Computed values

## Ge7Si (P-43m)
DFT (LDA) results
arithmetic mean of the Voigt and Reuss shear moduli: 56.97 GPa
modulus of elasticity (Hill average): 136.8 GPa
elastic modulus C11: 133.2 GPa
elastic modulus C12: 47.65 GPa
elastic modulus C44: 69.02 GPa
VRH Poisson's ratio: 0.201

## In₄PAs₃ (Amm2, #38)
DFT-PBEsol results
arithmetic mean of the Voigt and Reuss shear moduli: 27.20 GPa
modulus of elasticity (Hill average): 70.55 GPa
VRH Poisson's ratio: 0.297
Vickers hardness HV from an empirical formula: 4.107 GPa
longitudinal sound velocity vl (polycrystalline): 4.181 km s⁻¹
transverse elastic wave velocity in the polycrystal: 2.246 km s⁻¹

## CdPbAs₂ (Amm2, #38)
PET-OMAD-S (machine-learned potential) results
arithmetic mean of the Voigt and Reuss shear moduli: 13.77 GPa
modulus of elasticity (Hill average): 37.44 GPa
VRH Poisson's ratio: 0.360
longitudinal sound velocity vl (polycrystalline): 3.088 km s⁻¹
transverse elastic wave velocity in the polycrystal: 1.446 km s⁻¹
θD from elastic constants: 156.7 K

## Ag₂S (Cmcm, #63)
PET-OMAD-S (machine-learned potential) results
arithmetic mean of the Voigt and Reuss shear moduli: 8.41 GPa
modulus of elasticity (Hill average): 23.73 GPa
VRH Poisson's ratio: 0.411
longitudinal sound velocity vl (polycrystalline): 2.776 km s⁻¹
transverse elastic wave velocity in the polycrystal: 1.076 km s⁻¹
θD from elastic constants: 136.4 K
experiment: Ag2S (α, monoclinic, P21/c): Debye temperature 70 K

## Sr₂FeAsO₆ (I4/m, #87), ferromagnetic order
DFT-PBEsol results
arithmetic mean of the Voigt and Reuss shear moduli: 76.66 GPa
modulus of elasticity (Hill average): 199.7 GPa
elastic modulus C11: 302.9 GPa
elastic modulus C12: 78.03 GPa
elastic modulus C13: 126.5 GPa
elastic modulus C33: 246.3 GPa

## Au₂CuSn₄ (R-3m, #166)
PET-OMAD-S (machine-learned potential) results
arithmetic mean of the Voigt and Reuss shear moduli: 19.26 GPa
modulus of elasticity (Hill average): 53.29 GPa
elastic modulus C11: 98.81 GPa
elastic modulus C12: 64.00 GPa
elastic modulus C13: 62.32 GPa
elastic modulus C33: 114.6 GPa

## Y₂Hg₂In (P4/mbm, #127)
PET-OMAD-S (machine-learned potential) results
arithmetic mean of the Voigt and Reuss shear moduli: 28.33 GPa
modulus of elasticity (Hill average): 74.53 GPa
elastic modulus C11: 97.39 GPa
elastic modulus C12: 42.58 GPa
elastic modulus C13: 61.40 GPa
elastic modulus C33: 79.98 GPa

## InGa₃P₂Sb₂ (Cmm2, #35)
MACE-MPA-0 (machine-learned potential) results
arithmetic mean of the Voigt and Reuss shear moduli: 27.26 GPa
modulus of elasticity (Hill average): 70.50 GPa
VRH Poisson's ratio: 0.293
Vickers hardness HV from an empirical formula: 4.117 GPa
longitudinal sound velocity vl (polycrystalline): 4.349 km s⁻¹
transverse elastic wave velocity in the polycrystal: 2.353 km s⁻¹

## Ba₂Sr₂SiGe (P-4m2, #115)
DFT-PBEsol results
arithmetic mean of the Voigt and Reuss shear moduli: 12.42 GPa
modulus of elasticity (Hill average): 31.95 GPa
elastic modulus C11: 40.34 GPa
elastic modulus C12: 22.44 GPa
elastic modulus C13: 11.67 GPa
elastic modulus C33: 52.00 GPa

## Ti₄MoCu₃ (P4/mmm, #123)
MACE-MPA-0 (machine-learned potential) results
arithmetic mean of the Voigt and Reuss shear moduli: 44.90 GPa
modulus of elasticity (Hill average): 120.5 GPa
elastic modulus C11: 181.4 GPa
elastic modulus C12: 119.3 GPa
elastic modulus C13: 103.0 GPa
elastic modulus C33: 145.9 GPa

## MgHg2ZnTe4 (P-4m2), on the lattice of CdHg2ZnTe4
DFT-r2SCAN results
arithmetic mean of the Voigt and Reuss shear moduli: 15.66 GPa
modulus of elasticity (Hill average): 41.49 GPa
elastic modulus C11: 65.13 GPa
elastic modulus C12: 20.33 GPa
elastic modulus C13: 32.77 GPa

## Ru₄Si₃Ge (R3, #146)
DFT-PBEsol results
arithmetic mean of the Voigt and Reuss shear moduli: 104.8 GPa
modulus of elasticity (Hill average): 271.7 GPa
elastic modulus C11: 380.5 GPa
elastic modulus C12: 154.2 GPa
elastic modulus C13: 131.2 GPa

## KH₂PO₃Te (Cm, #8)
MACE-MPA-0 (machine-learned potential) results
arithmetic mean of the Voigt and Reuss shear moduli: 5.32 GPa
modulus of elasticity (Hill average): 14.63 GPa
VRH Poisson's ratio: 0.375
longitudinal sound velocity vl (polycrystalline): 3.092 km s⁻¹
transverse elastic wave velocity in the polycrystal: 1.381 km s⁻¹
θD from elastic constants: 175.6 K

## Na2LiCoH6 (Fm-3m)
DFT-r2SCAN results
arithmetic mean of the Voigt and Reuss shear moduli: 38.38 GPa
modulus of elasticity (Hill average): 89.66 GPa
elastic modulus C11: 86.64 GPa
elastic modulus C12: 24.21 GPa
elastic modulus C44: 44.06 GPa

## Ba3InO4F (I4/mcm)
SevenNet-l3i5 (machine-learned potential) results
arithmetic mean of the Voigt and Reuss shear moduli: 23.34 GPa
modulus of elasticity (Hill average): 62.78 GPa
elastic modulus C11: 94.18 GPa
elastic modulus C12: 50.60 GPa
elastic modulus C13: 47.59 GPa
elastic modulus C33: 134.3 GPa

## LiC₂O₂ (C2/m, #12)
DFT-PBEsol results
arithmetic mean of the Voigt and Reuss shear moduli: 15.26 GPa
modulus of elasticity (Hill average): 40.80 GPa
VRH Poisson's ratio: 0.337
longitudinal sound velocity vl (polycrystalline): 5.723 km s⁻¹
transverse elastic wave velocity in the polycrystal: 2.839 km s⁻¹

## Re3Si (Fm-3m)
MACE-MPA-0 (machine-learned potential) results
arithmetic mean of the Voigt and Reuss shear moduli: 69.02 GPa
modulus of elasticity (Hill average): 195.6 GPa
elastic modulus C11: 437.1 GPa
elastic modulus C12: 371.4 GPa
elastic modulus C44: 112.9 GPa
VRH Poisson's ratio: 0.417

## NaAlSiTe₄ (I-4, #82)
SevenNet-l3i5 (machine-learned potential) results
arithmetic mean of the Voigt and Reuss shear moduli: 4.40 GPa
modulus of elasticity (Hill average): 12.15 GPa
elastic modulus C11: 29.20 GPa
elastic modulus C12: 10.57 GPa
elastic modulus C13: 14.60 GPa
elastic modulus C33: 18.03 GPa

## Pt₅Cu₇ (Cm, #8)
SevenNet-0 (machine-learned potential) results
arithmetic mean of the Voigt and Reuss shear moduli: 46.58 GPa
modulus of elasticity (Hill average): 128.5 GPa
VRH Poisson's ratio: 0.380
longitudinal sound velocity vl (polycrystalline): 4.055 km s⁻¹
transverse elastic wave velocity in the polycrystal: 1.787 km s⁻¹
θD from elastic constants: 252.4 K

## DyZnAl (P-62m, #189)
SevenNet-l3i5 (machine-learned potential) results
arithmetic mean of the Voigt and Reuss shear moduli: 22.63 GPa
modulus of elasticity (Hill average): 61.31 GPa
elastic modulus C11: 92.84 GPa
elastic modulus C12: 51.49 GPa
elastic modulus C13: 62.48 GPa
elastic modulus C33: 96.80 GPa

## TiTaMoCo (Imm2, #44)
PET-OMat-S (machine-learned potential) results
arithmetic mean of the Voigt and Reuss shear moduli: 61.67 GPa
modulus of elasticity (Hill average): 166.0 GPa
VRH Poisson's ratio: 0.346
longitudinal sound velocity vl (polycrystalline): 5.016 km s⁻¹
transverse elastic wave velocity in the polycrystal: 2.434 km s⁻¹
θD from elastic constants: 328.0 K

## HgMg₇S₆Se₂ (P3m1, #156)
DFT-r2SCAN results
arithmetic mean of the Voigt and Reuss shear moduli: 19.38 GPa
modulus of elasticity (Hill average): 52.26 GPa
elastic modulus C11: 85.21 GPa
elastic modulus C12: 48.30 GPa
elastic modulus C13: 38.06 GPa

## C₆H₁₇SbN₂O₅ (P-1, #2)
MACE-MPA-0+D3(BJ) (machine-learned potential) results
arithmetic mean of the Voigt and Reuss shear moduli: 5.29 GPa
modulus of elasticity (Hill average): 14.43 GPa
VRH Poisson's ratio: 0.362

## Ti₅Ag₃Ga₂ (P3m1, #156)
PET-OMat-S (machine-learned potential) results
arithmetic mean of the Voigt and Reuss shear moduli: 31.63 GPa
modulus of elasticity (Hill average): 85.78 GPa
elastic modulus C11: 137.4 GPa
elastic modulus C12: 95.57 GPa
elastic modulus C13: 64.78 GPa
elastic modulus C33: 168.6 GPa

## BaSrHgSn (F-43m, #216)
DFT-r2SCAN results
arithmetic mean of the Voigt and Reuss shear moduli: 21.10 GPa
modulus of elasticity (Hill average): 51.54 GPa
elastic modulus C11: 58.92 GPa
elastic modulus C12: 16.72 GPa
elastic modulus C44: 21.11 GPa

## Cd₃Zn₃S₂Se₄ (Cm, #8)
Stillinger-Weber (force field) results
arithmetic mean of the Voigt and Reuss shear moduli: 34.47 GPa
modulus of elasticity (Hill average): 87.93 GPa
VRH Poisson's ratio: 0.275
longitudinal sound velocity vl (polycrystalline): 4.615 km s⁻¹
transverse elastic wave velocity in the polycrystal: 2.569 km s⁻¹
θD from elastic constants: 294.5 K

## Ag₅Cu₃ (P2/m, #10)
PET-OMAD-S (machine-learned potential) results
arithmetic mean of the Voigt and Reuss shear moduli: 33.83 GPa
modulus of elasticity (Hill average): 93.15 GPa
VRH Poisson's ratio: 0.377
longitudinal sound velocity vl (polycrystalline): 4.074 km s⁻¹
transverse elastic wave velocity in the polycrystal: 1.810 km s⁻¹
θD from elastic constants: 248.4 K

## Co₄PdFe (Cm, #8)
MACE-MPA-0 (machine-learned potential) results
arithmetic mean of the Voigt and Reuss shear moduli: 72.39 GPa
modulus of elasticity (Hill average): 190.5 GPa
VRH Poisson's ratio: 0.316
longitudinal sound velocity vl (polycrystalline): 5.415 km s⁻¹
transverse elastic wave velocity in the polycrystal: 2.812 km s⁻¹
θD from elastic constants: 408.9 K

## PtCu₆ (R-3, #148), using the NiCu₆ cell parameters
EAM (force field) results
arithmetic mean of the Voigt and Reuss shear moduli: 55.83 GPa
modulus of elasticity (Hill average): 147.9 GPa
elastic modulus C11: 237.4 GPa
elastic modulus C12: 102.0 GPa
elastic modulus C13: 83.34 GPa
elastic modulus C33: 253.5 GPa

## Sc2Ge2O7 (C2/m), at 9 GPa
rigid-ion Morse (force field) results
arithmetic mean of the Voigt and Reuss shear moduli: 71.91 GPa
modulus of elasticity (Hill average): 193.2 GPa
VRH Poisson's ratio: 0.344
longitudinal sound velocity vl (polycrystalline): 8.301 km s⁻¹
transverse elastic wave velocity in the polycrystal: 4.052 km s⁻¹
θD from elastic constants: 592.5 K

## TiO2 (P42/mnm), on the lattice of SnO2
DFT-PBEsol results
arithmetic mean of the Voigt and Reuss shear moduli: 74.19 GPa
modulus of elasticity (Hill average): 173.8 GPa
elastic modulus C11: 135.0 GPa
elastic modulus C12: 22.92 GPa
elastic modulus C13: 80.85 GPa
experiment: unstrained TiO2 (P42/mnm): C12 177 GPa; unstrained TiO2 (rutile, P42/mnm): shear modulus 112.4 GPa (ultrasonic), Young's modulus 282 GPa (polycrystal, 298 K), C11 273 GPa (single crystal, 293 K), C13 149.6 GPa (single crystal, 298 K, adiabatic)

## HfZn (P4/nmm, #129)
SevenNet-l3i5 (machine-learned potential) results
remark: doubtful: it relaxed to a cell whose proportions differ from the given one's by over 8%
arithmetic mean of the Voigt and Reuss shear moduli: 26.51 GPa
modulus of elasticity (Hill average): 73.29 GPa
elastic modulus C11: 129.1 GPa
elastic modulus C12: 87.89 GPa
elastic modulus C13: 98.20 GPa
elastic modulus C33: 108.9 GPa